Simulation summary

| Crystal | Space group | System | Theory | Remark | Result | experiment |
|---|---|---|---|---|---|---|
| tetragonal Ge4VW | P4/mmm, no. 123 | - | DFT (PBEsol) | - | e-ph resistivity at 300 K (I ∥ ab) 15.83 μΩ·cm; c-axis ρe-ph at 300 K 46.89 μΩ·cm; electron-phonon mass enhancement parameter λ 0.199; conduction-electron mean free path at 300 K 9.401 nm | - |
| rock-salt SSr | Fm-3m, no. 225 | - | DFT (PBEsol) | without LO-TO splitting | top zone-centre optical mode 186 1/cm | zone-centre TO phonon 194 cm⁻¹ (NaCl type) |
| rhombohedral Al2NP | R3m, no. 160 | - | PET-OMAD-S (machine-learned potential) | - | elastic constant C44 52.73 GPa; Poisson's ratio from the Hill-averaged bulk and shear moduli 0.284; empirically predicted hardness HV 8.729 GPa; longitudinal acoustic velocity (polycrystalline average) 8.355 km s⁻¹; transverse acoustic velocity vT in polycrystalline form 4.587 km s⁻¹; elastic Debye temperature θD 618.0 K | - |
| Os | P63/mmc | at 6 GPa | DFT (PBEsol) | - | average volume per atom 14 A^3/atom | Os (P63/mmc) at ambient pressure: volume 13.99 Å³/atom (diffraction) |
| rhombohedral CsLuS2 | R-3m, no. 166 | - | DFT (r2SCAN) | - | conduction-band effective mass 0.45 m_e | - |
| half-Heusler FeNbSb | - | - | DFT (r2SCAN) | - | average volume per atom 17 A^3/atom | - |
| trigonal Si2Sn2Sr | P-3m1, no. 164 | - | DFT (PBE) | - | ΔHf -0.1 eV atom⁻¹ | - |
| rhombohedral NaS2Ti | R-3m, no. 166 | - | DFT (PBEsol) | - | elastic Debye temperature θD 461.0 K | - |
| hexagonal Lu | P63/mmc, no. 194 | - | PET-MAD-S 1.6 (machine-learned potential) | - | VRH shear modulus G 20.12 GPa; isotropic Young's modulus in the Voigt–Reuss–Hill (VRH) scheme 52.06 GPa; elastic constant C11 69.72 GPa; elastic constant C12 35.04 GPa; elastic constant C13 23.57 GPa; elastic constant C33 75.65 GPa | shear modulus 27.1 GPa (hcp, 300 K), Young's modulus 68.4 GPa (hcp), C11 86.23 GPa (single crystal, ultrasonic), C12 32 GPa (single crystal), C13 28 GPa (single crystal), C33 80.9 GPa (295 K, measured values compiled by Hearmon) |
| rock-salt BaSe | Fm-3m | - | DFT (PBEsol) | - | cell parameter a 6.558 Å; density ρ 5.093 g cm⁻³; mean NN distance 3.279 Å; mean interatomic distance between barium and its 6 nearest neighbouring atoms 3.279 Å | a = 6.633 Å (cubic), density 5.02 g/cm³ (cubic, 298 K) |
| CsCl-type PtSc | - | - | DFT (r2SCAN) | - | average volume per atom 18 A^3/atom | volume 17.48 Å³/atom (diffraction) |
| hexagonal BSiW2 | P-6m2, no. 187 | at the lattice parameters of W2CSi | DFT (r2SCAN) | - | calculated band gap Eg 0.0 eV | - |